Calculated properties

TiPtSi2 in #31 by PBEsol => a-axis lattice constant 4.026 Å, lattice constant b 5.577 Å, lattice constant c 5.071 Å, ρ_calc 8.726 g/cc, nearest-neighbor distance averaged over all atoms 2.544 Å, minimum interatomic distance 2.523 Å
HfN (hafnium mononitride) in #194 by PBE => a-axis lattice constant 3.150 Å, lattice constant c 5.439 Å, ρ_calc 13.68 g/cc, nearest-neighbor distance averaged over all atoms 2.271 Å, minimum interatomic distance 2.271 Å [experiment: HfN (fcc, Fm-3m): density = 13.94 g/cm³]
Si2CGe in #186 by PBEsol => a-axis lattice constant 3.421 Å, lattice constant c 11.85 Å
ordered Ta0.5Nb0.5N in #44 by PBE => a-axis lattice constant 2.956 Å, lattice constant b 5.782 Å, lattice constant c 5.119 Å
Al in I4/mmm, Zn substituting for Al, 1 in 36 by PBE => a-axis lattice constant 2.852 Å, lattice constant c 4.045 Å, average bond length at the dopant site (12 nearest neighbors) 2.850 Å, relative change in mean atomic volume -0.172 %
MgZnO2 in Pmn21, under +2% of biaxial strain in the (001) plane ({0001} on the underlying hexagonal axes) by PBEsol => a-axis lattice constant 3.334 Å, lattice constant b 5.719 Å, lattice constant c 5.035 Å
ordered MgS0.8Se0.2 in #119 by PBEsol => a-axis lattice constant 4.039 Å, lattice constant c 28.46 Å
MgCdZnO3 in #156 by PBE => a-axis lattice constant 3.365 Å, lattice constant c 8.423 Å, ρ_calc 5.027 g/cc, nearest-neighbor distance averaged over all atoms 2.023 Å, minimum interatomic distance 1.965 Å
H4PF in #186 by PBE+D3(BJ) => a-axis lattice constant 5.773 Å, lattice constant c 9.428 Å, ρ_calc 0.659 g/cc, nearest-neighbor distance averaged over all atoms 1.275 Å, mean bond length at the P site for 3-fold coordination 1.422 Å
BiSbTe3, arsenic at the tellurium position (As_Te) (next to 2 Bi and 1 Sb) in a sheet, 1 in 12 by PBE => a-axis lattice constant 4.311 Å, lattice constant b 7.523 Å, vertical height h between the lowest and highest atoms 7.603 Å, average bond length at the dopant site (3 nearest neighbors) 2.808 Å, relative change in area per atom -1.949 %
HfSTe in #156 by PBE+D3(BJ) => a-axis lattice constant 3.737 Å, lattice constant c 6.230 Å
zinc-blende ZnS, nitrogen at the sulfur position (N_S), 12.5% N by PBE => a-axis lattice constant 5.331 Å, average bond length at the dopant site (4 nearest neighbors) 1.995 Å, relative change in mean atomic volume -6.304 %
ordered Mg0.25Cd0.25Zn0.5O in #38, silver at the cadmium position (Ag_Cd), 25% Ag by PBE => a-axis lattice constant 3.317 Å, lattice constant b 7.988 Å, lattice constant c 8.391 Å, average bond length at the dopant site (4 nearest neighbors) 2.235 Å, relative change in mean atomic volume -0.343 %
SnF2 (tin(II) fluoride) in #92 by PBE => a-axis lattice constant 5.267 Å, lattice constant c 8.520 Å, ρ_calc 4.404 g/cc, nearest-neighbor distance averaged over all atoms 2.126 Å, minimum interatomic distance 2.126 Å [experiment: SnF2 (C2/c): density = 4.85 g/cm³ (293 K)]
ordered KBeAs0.5P0.5 in #187, germanium at the arsenic position (Ge_As), 1 in 4 by PBEsol => a-axis lattice constant 3.794 Å, lattice constant c 10.34 Å, average bond length at the dopant site (3 nearest neighbors) 2.216 Å, relative change in mean atomic volume 0.700 %
W3S5Se in Cm, Mo substituting for W (next to 5 S and 1 Se), 1 in 9 by PBE+D3(BJ) => a-axis lattice constant 12.36 Å, lattice constant b 3.178 Å, lattice constant c 9.554 Å, average bond length at the dopant site (6 nearest neighbors) 2.429 Å, relative change in mean atomic volume -0.099 %
InAlN2 in R-3m, under -0.5% of biaxial strain in the (0001) plane (on the ordered crystal's own axes) by PBEsol => a-axis lattice constant 3.060 Å, lattice constant c 15.28 Å
Sn6Ge5Si in P1 by r2SCAN => a-axis lattice constant 4.322 Å, lattice constant b 7.499 Å, lattice constant c 11.41 Å
trigonal Se in P3221, Te substituting for Se, 1.85% Te by PBE+D3(BJ) => a-axis lattice constant 4.062 Å, lattice constant c 5.139 Å, average bond length at the dopant site (2 nearest neighbors) 2.623 Å, relative change in mean atomic volume 0.895 %
Ga2Al3P5 in Cm, Zn substituting for Al (site 1 of 3), 16.7% Zn by r2SCAN (remark: doubtful: the k-mesh, or the interpolation on it, may be too coarse) => a-axis lattice constant 12.79 Å, lattice constant b 3.847 Å, lattice constant c 9.463 Å
NbWMo2S8 in #25 by PBE+D3(BJ) => a-axis lattice constant 3.191 Å, lattice constant b 11.93 Å, lattice constant c 5.532 Å
o-hafnium dioxide in #29, zirconium at the hafnium position (Zr_Hf), 12.5% Zr by PBE => a-axis lattice constant 5.292 Å, lattice constant b 5.073 Å, lattice constant c 5.103 Å, average bond length at the dopant site (7 nearest neighbors) 2.176 Å, relative change in mean atomic volume 0.207 %
CoRu15Ge8Si8 in P1 by PBE => a-axis lattice constant 8.265 Å, lattice constant b 8.267 Å, lattice constant c 8.369 Å
Fe2CoNiB4 in #6, aluminum at the boron position (Al_B) (next to 2 B, 2 Co, 3 Fe and 2 Ni), 12.5% Al by LDA => a-axis lattice constant 3.995 Å, lattice constant b 3.114 Å, lattice constant c 5.141 Å, average bond length at the dopant site (9 nearest neighbors) 2.212 Å, relative change in mean atomic volume 6.900 %
GeSi2N4 in #11, antimony at the germanium position (Sb_Ge), 1 in 4 by PBEsol => a-axis lattice constant 7.955 Å, lattice constant b 2.990 Å, lattice constant c 7.917 Å, average bond length at the dopant site (4 nearest neighbors) 2.023 Å
α-germanium(II) sulfide by PBEsol => a-axis lattice constant 10.31 Å, lattice constant b 3.665 Å, lattice constant c 4.149 Å [experiment: a = 10.481, b = 3.646, c = 4.299 Å (diffraction, on the paper's own axes)]
CeO2 in I4/mmm, H substituting for O, under +1.6% of biaxial strain in the (001) plane, 1 in 16 by PBE => a-axis lattice constant 3.925 Å, lattice constant c 5.429 Å, average bond length at the dopant site (4 nearest neighbors) 2.435 Å, relative change in mean atomic volume 0.274 %
InAl5N6 in #156, zinc at the indium position (Zn_In), 1 in 4 by PBEsol => a-axis lattice constant 3.139 Å, lattice constant c 15.60 Å, average bond length at the dopant site (4 nearest neighbors) 1.986 Å, relative change in mean atomic volume -1.466 %
CdI2-type magnesium diiodide by PBE+D3(BJ) => a-axis lattice constant 4.124 Å, lattice constant c 6.825 Å, ρ_calc 4.595 g/cc, nearest-neighbor distance averaged over all atoms 2.912 Å, average interlayer spacing 6.825 Å [experiment: a = 4.14, c = 6.9 Å (CdI2 type), density = 4.43 g/cm³ (298 K)]
willemite-II trisilicon tetranitride by r2SCAN => a-axis lattice constant 6.442 Å
MgZnGe2O6 in R3, Ag substituting for Mg, 1 in 4 by PBE => a-axis lattice constant 5.052 Å, lattice constant c 14.19 Å, average bond length at the dopant site (6 nearest neighbors) 2.265 Å, relative change in mean atomic volume 2.255 %
MoN (molybdenum mononitride) in #38, tungsten at the molybdenum position (W_Mo), under -3% of biaxial strain in the (10-10) plane, 1 in 16 by PBEsol => a-axis lattice constant 2.741 Å, lattice constant b 2.759 Å, lattice constant c 5.037 Å, average bond length at the dopant site (6 nearest neighbors) 2.116 Å, relative change in mean atomic volume 0.070 %